Compound; Space group; Case; Method; Mean atomic volume [Å³ per atom]; measured
Cd4SF6; Fd-3m; -; r²SCAN; 16.0; -
ZrTiPd2; Pmmn; -; r²SCAN; 17.5; -
Ba2ZnF6; Cmce; -; PBEsol; 14.8; -
CsNiRu2As3; Immm; -; r2SCAN+rVV10; 24.4; -
BaCdOSe; P63mc; -; r²SCAN; 25.5; -
Lu2YPt; Pnma; -; r²SCAN; 26.1; -
Ca3CdS4; Pm-3m; -; r2SCAN+rVV10; 22.1; -
Lu2BeO4; Pnma; -; r²SCAN; 12.0; -
Cu2Al2SeS3; Pm; -; r2SCAN+rVV10; 18.9; -
Si5O9Br2; R3m; -; r²SCAN; 21.8; -
IrPdCuSn; F-43m; -; PBE; 15.6; -
TbAl; Pbcm; -; r²SCAN; 23.4; -
BaOsF6; R-3; -; r²SCAN; 14.3; -
Co2NiGa3; P21/m; -; r²SCAN; 11.8; -
orthorhombic perovskite barium cerate; Pnma; -; r²SCAN; 17.1; volume 17.02 Å³/atom (298 K, diffraction)
WTeSe; P-3m1; -; HSE06+D3; 20.9; -
NdCuAl3; I4mm; -; r²SCAN; 18.9; -
Y2MgCu2; P4/mbm; -; r²SCAN; 21.6; volume 21.76 Å³/atom (diffraction)
LaAgOS; P4/nmm; -; r2SCAN+rVV10; 18.5; volume 18.74 Å³/atom (diffraction)
Ba2ScO2(BO3); Pnma; -; r²SCAN; 14.0; -
Ni2Pd2As3Te2; R3m; -; r²SCAN; 19.2; -
Pd8Zn2P; P4/mmm; -; r²SCAN; 14.7; -
Cs6LaSc(AsO4)4; P2/m; -; r²SCAN; 19.1; -
CsHoAl4C4; P-3m1; -; r²SCAN; 14.7; -
khatyrkite (copper dialuminide); -; -; PBE; 14.9; volume 14.96 Å³/atom (diffraction)
K2BeH4; P21/m; -; r2SCAN+rVV10; 15.8; -
Pr2FeAl4Si2; I4/mmm; -; LDA; 18.5; -
Bi5Cu3I12; R3; spin-restricted; r²SCAN; 39.3; -
Cs2TeF6; P31c; -; r2SCAN+rVV10; 20.5; -
LaPdGa2; Cmcm; -; r²SCAN; 20.3; -
BiMn2O6; P-31m; -; r2SCAN+U; 11.1; -
Ag2Cu2O3; I41/amd; -; r²SCAN; 13.2; volume 13.22 Å³/atom (diffraction)